First-principles data

B2 NiTi; EAM (force field); bulk modulus B0 130 GPa; vs experimental value: bulk modulus = 140 GPa (B2)
SnSi₉ (I4̄m2); PET-OMAD-S (machine-learned potential); bulk modulus B0 80 GPa
Ni₃Pt₃CoMn (P4̄m2); SevenNet-l3i5 (machine-learned potential); bulk modulus B0 212 GPa
BiCdLi (F4̄3m); PBEsol; bulk modulus B0 38 GPa
Al₇Ir₃MoW (P312); MACE-MPA-0 (machine-learned potential); bulk modulus B0 173 GPa
LiNaCl₂ (P4/mmm); PET-MAD-S 1.6 (machine-learned potential); bulk modulus B0 31 GPa
perovskite MnRbF₃ (Pm3̄m); PET-OMat-S (machine-learned potential); bulk modulus B0 60 GPa; vs experimental value: bulk modulus = 68 GPa (cubic perovskite, adiabatic)
Co₂PCl (P3m1); PET-OMat-S (machine-learned potential); bulk modulus B0 81 GPa
Cs₃ClBr₂ (P6̄m2); LDA; bulk modulus B0 18 GPa
MgCd2ZnO4 (R3m); PBEsol; bulk modulus B0 113 GPa
VNb₃C₂N₂ (Cm); PET-OMat-S (machine-learned potential); bulk modulus B0 295 GPa
CaSrAsBr (Pmm2), on the lattice of SrCaAsI; rev-vdW-DF2; bulk modulus B0 15 GPa
GaSc₃C (Pm3̄m), on the lattice of Sc3SnC; RPBE; bulk modulus B0 81 GPa
CdO (Fm-3m); PBE+U; bulk modulus B0 132 GPa; vs experimental value: bulk modulus = 148 GPa (halite, static compression)
InAgAsCl (R3m); MACE-MPA-0 (machine-learned potential); bulk modulus B0 36 GPa
SnSi11 (R3), on the lattice of GeSi11; PET-OMat-S (machine-learned potential); bulk modulus B0 94 GPa
Ga₃SbAs₂ (P3m1); PET-OMat-S (machine-learned potential); bulk modulus B0 52 GPa
Cu2Ga2S3Se (Pc); PET-OMat-S+D3(BJ) (machine-learned potential); bulk modulus B0 81 GPa
HfSiC₂ (Cm); PET-MAD-S 1.6 (machine-learned potential); bulk modulus B0 164 GPa
VB2 (P6/mmm), on the lattice of TaB2; r2SCAN; bulk modulus B0 144 GPa; vs experimental value: unstrained VB2 (P6/mmm): bulk modulus = 322 GPa
NbN (Fm-3m); PBE; bulk modulus B0 306 GPa; vs experimental value: bulk modulus = 292 GPa (single crystal, from measured single-crystal elastic constants)
MoWTaP₃ (P3m1); PET-OMat-S (machine-learned potential); bulk modulus B0 212 GPa
TiSiO4 (F-43m); PBE; bulk modulus B0 110 GPa
AlGaSb₂ (P2/m); PBEsol; bulk modulus B0 50 GPa
NbTaP₂ (Imm2); LDA; bulk modulus B0 221 GPa
Ge₇C (P4̄3m); SevenNet-l3i5 (machine-learned potential); bulk modulus B0 62 GPa
InTe (P6̄m2); PET-OMat-S+D3(BJ) (machine-learned potential); bulk modulus B0 25 GPa; vs experimental value: InTe (I4/mcm): bulk modulus = 28.7 GPa (high-pressure diffraction)
WMo2VS8 (Imm2); GFN1-xTB (tight binding) (remark: doubtful: it relaxed to a cell whose proportions differ from the given one's by over 8%); bulk modulus B0 50 GPa
In₂GeSiO₇ (Cm); MACE-MPA-0 (machine-learned potential); bulk modulus B0 129 GPa
WNbS2Se2 (P3m1); PBE+D3(BJ); bulk modulus B0 58 GPa
Li₃Cl₂F (I4/mmm); PBEsol; bulk modulus B0 29 GPa
cubic SnCsBr₃; LDA; bulk modulus B0 25 GPa